First-principles data

ordered ZnS0.5Se0.5 (No. 115) (biaxially strained by +4.5% in the (001) plane) was studied in DFT-PBEsol, where its V/N equals 21.3 Å3/atom. cubic F2Sr (No. 225) was studied in DFT-PBEsol, where its V/N equals 16.0 Å3/atom. When it is measured, the volume is 16.26 Å³/atom (diffraction). AlBN2 (No. 156) ([1-100] axis strained uniaxially by -1.5%) was studied in PET-OMat-S (machine-learned potential), where its V/N equals 8.3 Å3/atom. 3R-AgInO2 was studied in LAK, where its V/N equals 15.4 Å3/atom. Experiment gives it a volume of 14.63 Å³/atom (diffraction). Within DFT-PBEsol, rock salt CTi (biaxially strained by -1.6% in the (001) plane) is found to have a V/N of 9.7 Å3/atom. As measured, unstrained CTi (Fm-3m) has a volume of 10.13 Å³/atom (diffraction). Within DFT-r2SCAN, ordered Ta0.75Nb0.25C (No. 139) is found to have a V/N of 11.1 Å3/atom. Within MACE-MPA-0 (machine-learned potential), AgLi (No. 123) (periodic 1/1 multilayer) (remark: doubtful) is found to have a V/N of 16.1 Å3/atom. Measurements on AgLi (Pm-3m) find a volume of 15.90 Å³/atom (diffraction). Within DFT-PBEsol, vacancy-ordered double perovskite Cl6Cs2Ti is found to have a V/N of 29.3 Å3/atom. Measurements on it find a volume of 29.64 Å³/atom (diffraction). Within DFT (LDA), NiSiTi (No. 216) ([001] axis strained uniaxially by +1.2%) is found to have a V/N of 13.7 Å3/atom. Experimentally, unstrained NiSiTi (Pnma) has a volume of 13.19 Å³/atom (diffraction). Within DFT-PBEsol, Al2AsInP2 (No. 119) is found to have a V/N of 22.8 Å3/atom. Within PET-OMat-S (machine-learned potential), Ru3TaTi2 (No. 123) is found to have a V/N of 15.1 Å3/atom. Within PET-OMat-S (machine-learned potential), GaN4ScY2 (No. 166) is found to have a V/N of 12.7 Å3/atom. Within GFN1-xTB (tight binding), zinc-blende GaAs (F-43m) (+4.5% biaxial strain in the (001) plane) is found to have a V/N of 25.0 Å3/atom. When unstrained GaAs (F-43m) is measured, the volume is 22.59 Å³/atom (diffraction). cubic Rb2S ([001] axis strained uniaxially by +1.5%) was studied in PET-MAD-S 1.6 (machine-learned potential), where its V/N equals 39.2 Å3/atom. When unstrained Rb2S (Fm-3m) is measured, the volume is 37.31 Å³/atom (diffraction). PTa (No. 194) was studied in DFT (LDA), where its V/N equals 15.4 Å3/atom. Cd2SSe (P-4m2) was studied in PET-OMat-S (machine-learned potential), where its V/N equals 28.0 Å3/atom. Within DFT-PBEsol, h-NSc (No. 194) is found to have a V/N of 13.1 Å3/atom. As measured, NSc (Fm-3m) has a volume of 11.39 Å³/atom (diffraction). zinc blende Si0.5Ge0.5 (biaxially strained by -1% in the (001) plane) was studied in BLYP, where its V/N equals 22.7 Å3/atom. Within rev-vdW-DF2, As2Nb (No. 12) is found to have a V/N of 18.5 Å3/atom. Measurements on it find a volume of 18.01 Å³/atom (295 K, diffraction). ilmenite-type LiNbO3 was studied in DFT-PBEsol, where its V/N equals 11.0 Å3/atom. When it is measured, the volume is 11.26 Å³/atom (diffraction). Within DFT-PBE, anatase O2Ti (No. 141) (under 4.5 GPa pressure) is found to have a V/N of 11.4 Å3/atom. As measured, O2Ti (I41/amd) at ambient pressure has a volume of 11.37 Å³/atom (298 K, diffraction). Within DFT-PBE, AlB2-type B2Sc (biaxially strained by +1.6% in the (10-10) plane) is found to have a V/N of 10.3 Å3/atom. Experiment gives unstrained B2Sc (P6/mmm) a volume of 10.08 Å³/atom (diffraction). Within AM05, cubic AsB (biaxially strained by -1.2% in the (110) plane) is found to have a V/N of 13.3 Å3/atom. As measured, unstrained AsB (F-43m) has a volume of 13.63 Å³/atom (diffraction). Within DFT-PBEsol, rock salt BrNa (under 0.5 GPa pressure) is found to have a V/N of 25.3 Å3/atom. Experimentally, BrNa (Fm-3m) at ambient pressure has a volume of 26.65 Å³/atom (305 K, diffraction). SrHgO2 (R-3m) (-1.5% biaxial strain in the (0001) plane) was studied in DFT (LDA), where its V/N equals 18.3 Å3/atom. In the lab, unstrained SrHgO2 (P3221) shows a volume of 20.14 Å³/atom (diffraction). kotulskite (PdTe) (No. 194) was studied in DFT-PBE, where its V/N equals 22.0 Å3/atom. When it is measured, the volume is 21.17 Å³/atom (diffraction). Within DFT-r2SCAN, FLi ([001] axis strained uniaxially by +2%) is found to have a V/N of 7.9 Å3/atom. When unstrained FLi (Fm-3m) is measured, the volume is 8.17 Å³/atom (diffraction). antifluorite Li2Se (biaxially strained by +1% in the (001) plane) was studied in DFT (LDA), where its V/N equals 17.2 Å3/atom. In the lab, unstrained Li2Se (Fm-3m) shows a volume of 18.05 Å³/atom (diffraction). Within DFT-r2SCAN, Cu2MoRu (No. 123) is found to have a V/N of 13.1 Å3/atom. Within PET-OMat-S (machine-learned potential), KLiTe (No. 129) ([001] axis strained uniaxially by -1%) is found to have a V/N of 30.3 Å3/atom. In the lab, unstrained KLiTe (P4/nmm) shows a volume of 30.12 Å³/atom (diffraction). Al3As4B (No. 160) was studied in GFN1-xTB (tight binding), where its V/N equals 19.6 Å3/atom. Within DFT-PBEsol, GePdTi (No. 216) is found to have a V/N of 17.0 Å3/atom. Measurements on GePdTi (P-62m) find a volume of 15.52 Å³/atom (293 K, diffraction).